Simulation summary

Compound, Space group, System, experiment, Functional, Result
AgZn2InTe4, I-42m, -, -, phonons at Γ and the response to a field (r2SCAN+rVV10), static dielectric constant εs (AMSET input) 11.2; effective polar optical phonon energy ħω_po 22 meV
crednerite MnCuO2, -, -, density 5380 kg/m³ (crednerite), r2SCAN+U, density ρ 5.39 g/cc; signed distance to the hull of all other phases (positive above) -27 meV per atom
(10-2)-oriented Co2Zr6N surface, P2_1/c, without spin polarization, -, r²SCAN, surface energy σ 1.92 J/m²
potassium zinc trifluoride (KZnF3), Pm-3m, temperature: 300, thermal conductivity 5.5 W/(m K) (295 K), "Boltzmann equation in PET-MAD, on a structure that the potential relaxed and DFT didn't", "mean LTC at 300 K (phonon Boltzmann equation, machine-learned force field) 3.46 W/m·K; lattice thermal conductivity along the most conductive direction at 300 K from the Boltzmann transport equation with a machine-learned potential 3.46 W/m·K; lowest directional lattice thermal conductivity at 300 K from the Boltzmann transport equation with a machine-learning interatomic potential 3.46 W/m·K; ratio of maximum to minimum directional lattice thermal conductivity at 300 K from the Boltzmann transport equation with a machine learning interatomic potential 1.00; average lattice thermal conductivity without isotope scattering at 300 K from the Boltzmann transport equation with a machine-learned interatomic potential 3.47 W/m·K; MLIP-predicted mean relative line width of the phonon modes at 300 K from the Peierls-Boltzmann equation 6.00 %"
NiSr2, Pnma, "wavelength: 633, thickness: 10", -, r2SCAN+rVV10, CIE 1976 colour parameter b* 1; C* value in CIELAB colour space 1; solar absorptivity of a planar surface 45 %; daylight transmittance at a film thickness of 10 nm 44 %; width of the hyperbolic energy window 0.00 eV; difference in reflectivity between polarization directions at a wavelength of 633 nm 8 points
scandium monotelluride (ScTe), P6_3/mmc, -, "volume 24.71 Å³/atom (293 K, diffraction)", r2SCAN+rVV10, average volume per atom 25.1 Å3/atom
Zn2MgP2, P-3m1, -, -, "r2SCAN, of the electrons alone, at long wavelengths", Δn 0.035; index of refraction (n) 3.256
KNd(CO3)2, Pc, (101) surface, -, r2SCAN+rVV10, surface energy σ 0.57 J/m²
Fe2TiGa, Fm-3m, -, -, r²SCAN, width of the hyperbolic energy window 0.00 eV; C* value in CIELAB colour space 6; lightness L* 77.8; color coordinate a* 2; CIE 1976 colour parameter b* 6; smallest principal plasma frequency ħω_p 4.17 eV
ordered MgSnAs1.5P0.5, C2, temperature: 300, -, r²SCAN, "lattice contribution to the thermal conductivity at 300 K, maximized over direction (Boltzmann equation, r2SCAN functional) 14.08 W/m·K; directionally averaged lattice thermal conductivity κl at 300 K for a monoisotopic composition (Peierls–Boltzmann equation, r2SCAN) 13.05 W/m·K; relative weight of four-phonon processes in the scattering of heat-conducting phonons at 300 K (r2SCAN Boltzmann transport) 8.5 %; phonon mean free path at which the normalized cumulative κL reaches 0.5 (BTE with r2SCAN, T = 300 K) 214.6 nm; κL along a at 300 K (BTE, r2SCAN) 13.84 W/m·K; BTE-calculated b-direction phonon thermal conductivity κph at 300 K in r2SCAN 12.38 W/m·K"
lithium borocarbide (LiBC), P6_3/mmc, -, -, HSE06, calculated minimum direct energy gap 1.95 eV; density ρ 2.19 g/cc; signed distance to the hull of all other phases (positive above) -96 meV per atom
Na2ZnSiTe4, I-4, -, -, HSE06, calculated bandgap 2.40 eV